First-principles data

InAlN2 (space group R-3m) / r²SCAN / calculated smallest direct gap 2.205 eV; vs experiment: Al0.5In0.5N (alloy, wurtzite, P63mc): optical gap 2.56 eV (film, sputtered on sapphire, degenerate n-type 10^20-10^21 cm-3, Burstein-Moss shifted)
WAsBr, 2D slab, +1% biaxial strain in its plane / r²SCAN (remark: without LO-TO splitting) / highest phonon wavenumber at q = 0 (without LO–TO splitting) 276 cm⁻¹
ordered In0.5Ga0.5As (space group Amm2) / r2SCAN+rVV10 / cell volume per atom 25.2 Å³/atom
GeSe2 (space group Ibam), on the lattice of SiSe2 / LDA / calculated E_gap 0.54 eV; vs experiment: unstrained GeSe2 (P21/c): band gap 2.74 eV (at an unstated temperature)
MoTi2VO8 (space group Cmm2) / rSCAN (remark: doubtful: it includes the strain energy of another functional's geometry) / formation energy per atom -2.85 eV per atom
ZB GaAs, -4.5% uniaxial strain along [111], other dimensions held / revPBE / E_strained − E_unstrained 20.20 meV atom⁻¹ / longitudinal stress in uniaxial tension (+) or compression (−) -6.079 GPa
ZnPtF6 (space group R-3) / PET-OMat-S (machine-learned potential) / cell volume per atom 13.2 Å³/atom; vs experiment: volume 12.37 Å³/atom (diffraction)
alpha-quartz SiO2, -1% uniaxial strain along [0001] / PBEsol / a 4.965 angstrom / unit cell dimension c 5.398 angstrom / ρ 2.598 g/cc / average nearest-neighbor distance ⟨dNN⟩ 1.621 angstrom / minimum first-shell distance around O 1.621 angstrom / distance from oxygen to the furthest atom in its first coordination sphere 1.624 angstrom; vs experiment: unstrained SiO2 (quartz, P3121): a = 4.913, c = 5.405 Å (298 K); unstrained SiO2 (α-quartz, P3121): density 2.6 g/cm³ (single crystal)
LaTe (space group Fm-3m), on the lattice of YTe / PBE / average nearest-neighbor distance ⟨dNN⟩ 3.084 angstrom / average of the 6 shortest interatomic distances from the La site 3.084 angstrom
NaScO2 (space group I4_1/amd), at 1.5 GPa / PBEsol (remark: without LO-TO splitting) / highest phonon wavenumber at q = 0 (without LO–TO splitting) 489 cm⁻¹
CoZnAsBr (space group R3m), -1.2% biaxial strain in the (0001) plane / PBEsol / a 3.456 angstrom / unit cell dimension c 22.26 angstrom / ρ 6.038 g/cc / average nearest-neighbor distance ⟨dNN⟩ 2.309 angstrom / minimum first-shell distance around Br 2.369 angstrom / distance from bromine to the furthest atom in its first coordination sphere 2.587 angstrom
In2Si2O7 (space group C2/m), -1.5% biaxial strain in the (100) plane / LDA / cell volume per atom 11.5 Å³/atom; vs experiment: unstrained In2Si2O7 (C2/m): volume 11.89 Å³/atom (300 K, diffraction)
Li8PbO6 (space group R-3), -1.6% uniaxial strain along [0001] / PBEsol / a 5.556 angstrom / unit cell dimension c 15.39 angstrom / ρ 4.342 g/cc / average nearest-neighbor distance ⟨dNN⟩ 1.928 angstrom / minimum first-shell distance around O 1.874 angstrom / distance from oxygen to the furthest atom in its first coordination sphere 2.193 angstrom; vs experiment: unstrained Li8PbO6 (R-3): a = 5.543, c = 15.63 Å (diffraction)
wurtzite InAs, -2.4% biaxial strain in the (11-20) plane / LDA / cell volume per atom 26.7 Å³/atom; vs experiment: unstrained InAs (F-43m): volume 27.79 Å³/atom (diffraction)
Ba2ZrSnO6 (space group Fm-3m) / SevenNet-l3i5 (machine-learned potential) / formation energy per atom -2.73 eV per atom
SnSi5 (space group P3m1), on the lattice of GeSi5 / rSCAN / D(E) averaged from about 0.2 eV below to about 0.2 eV above EF 0.058 states/eV per atom
InTl2GaSe4 (space group P2/m), +1.5% biaxial strain in the (001) plane / PET-OMAD-S (machine-learned potential) / E_strained − E_unstrained 2.948 meV atom⁻¹ / mean in-plane stress σ∥ (positive = tensile) 1.236 GPa
ordered Sc0.6In0.4N (space group I4/mmm), +1% biaxial strain in the (001) plane / PET-MAD-S 1.6 (machine-learned potential) / cell volume per atom 12.0 Å³/atom
β-CsCl / PET-OMAD-S (machine-learned potential) / formation energy per atom -2.01 eV per atom; vs experiment: CsCl (α): formation enthalpy -442.83 kJ/mol (single crystal, 298.15 K, solution calorimetry)
ScGa2AlO6 (space group Cm) / MACE-MPA-0 (machine-learned potential) / polycrystalline shear modulus in the Voigt-Reuss-Hill approximation 35.67 GPa / E_Hill 98.42 GPa / Poisson's ratio (Voigt–Reuss–Hill average) 0.379 / vL (polycrystal) 6.207 km s⁻¹ / vt (polycrystal) 2.736 km s⁻¹ / Debye characteristic temperature from elastic data 417.1 K
InS (space group Fm-3m) / PBE+D3(BJ) / cell volume per atom 22.2 Å³/atom; vs experiment: InS (Pnnm): volume 23.29 Å³/atom (diffraction)
monoclinic WP2, -1% biaxial strain in the (001) plane / PET-OMat-S (machine-learned potential) / E_strained − E_unstrained 2.712 meV atom⁻¹ / mean in-plane stress σ∥ (positive = tensile) -3.036 GPa
FeMoPBi (space group P3m1), +1.12% shear strain between [0001] and [1-100] / LDA / magnetic moment per atom 0.00 μ_B/atom
CdSnSbBi (space group Pmm2) / rev-vdW-DF2 / calculated E_gap 0.00 eV